{"compound": "rhombohedral BiFeO3", "space_group": "R3c", "method": "rVV10", "aggregate shear modulus [GPa]": 35.6, "isotropic modulus of elasticity E [GPa]": 96.3, "effective isotropic Poisson ratio": 0.352, "elastic modulus C11 [GPa]": 209, "elastic modulus C12 [GPa]": 123, "elastic modulus C13 [GPa]": 56.5, "measured": "C11 215 GPa (by acoustic pump-probe spectroscopy, on a single crystal)"}
{"compound": "alpha-molybdic anhydride", "method": "HSE06 hybrid DFT", "remark": "it relaxed far from the starting structure", "ΔEf [eV/atom]": -1.85, "measured": "formation enthalpy -756 kJ/mol, or -1.96 eV/atom (298 K)"}
{"compound": "orthorhombic GaTb4SbS9", "space_group": "#41", "method": "optB88-vdW", "lattice parameter along the a axis [Å]": 13.568, "unit-cell edge length b [Å]": 13.892, "unit-cell parameter c [Å]": 14.113, "measured": "a = 13.53, b = 13.85, c = 14.05 Å (293 K, diffraction, on the paper's own axes)"}
{"compound": "orthorhombic In2Ba2Se5", "space_group": "#61", "method": "AM05", "average volume per atom [Å3/atom]": 30.9, "measured": "volume 30.57 Å³/atom (diffraction)"}
{"compound": "jeppeite (K2Ti6O13)", "space_group": "C2/m", "method": "r2SCAN meta-GGA", "ΔEf [eV/atom]": -3.21}
{"compound": "zinc-blende cadmium(II) selenide", "space_group": "#216", "method": "BEEF-vdW", "elastic modulus C33 [GPa]": 52.0, "elastic modulus C44 [GPa]": 19.8, "elastic modulus C66 [GPa]": 19.8}
{"compound": "orthorhombic zinc silicon nitride", "space_group": "#33", "system": "based on the r2SCAN crystal structure", "method": "DD-RSH-CAM with spin-orbit coupling", "computed Eg (direct) [eV]": 5.93}
{"compound": "pyrochlore neodymium zirconium oxide", "method": "optB88-vdW", "remark": "without LO-TO splitting", "highest Γ-point phonon frequency [cm^-1]": 737}
{"compound": "Cu2MnAl Heusler alloy", "space_group": "Fm-3m", "method": "vdW-DF2", "magnetization M [μ_B/atom]": 0.88, "measured": "saturation moment per atom 0.95 μB (moment per Mn)"}
{"compound": "rhombohedral CrSc3O6", "space_group": "#148", "method": "r²SCAN+U", "spin moment per Cr atom [Bohr magnetons]": 2.46}
{"compound": "pyrite-type osmium(IV) sulfide", "method": "optB88-vdW", "average volume per atom [Å3/atom]": 15.3, "measured": "volume 14.79 Å³/atom (diffraction)"}
{"compound": "antifluorite diberyllium boride", "space_group": "#225", "method": "r²SCAN+D3", "lattice parameter along the a axis [Å]": 4.542, "measured": "a = 4.661 Å (fluorite type)"}
{"compound": "fluorite-type strontium dichloride", "method": "r²SCAN+D3", "ΔEf [eV/atom]": -2.93, "measured": "formation enthalpy -829 kJ/mol (298 K)"}
{"compound": "CoGa2O4", "space_group": "Imma", "method": "vdW-DF2", "remark": "in its own antiferromagnetic order", "magnetization M [μ_B/atom]": 0.00}
{"compound": "cubic barium boride", "space_group": "#221", "method": "AM05", "lattice parameter along the a axis [Å]": 4.242, "measured": "a = 4.271 Å (CaB6 type, 300 K, X-ray diffraction)"}
{"compound": "NaCl-type strontium monoselenide", "system": "after r2SCAN+rVV10 structural relaxation", "method": "r²SCAN+rVV10's gap plus its shift to 300 K, by r²SCAN's harmonic phonons, and in part a learned potential's expansion of a structure that it relaxed and DFT didn't", "computed band gap [eV]": 2.44, "measured": "band gap 3.81 eV (NaCl type, single crystal, 2 K, indirect, X conduction band to Γ valence band)"}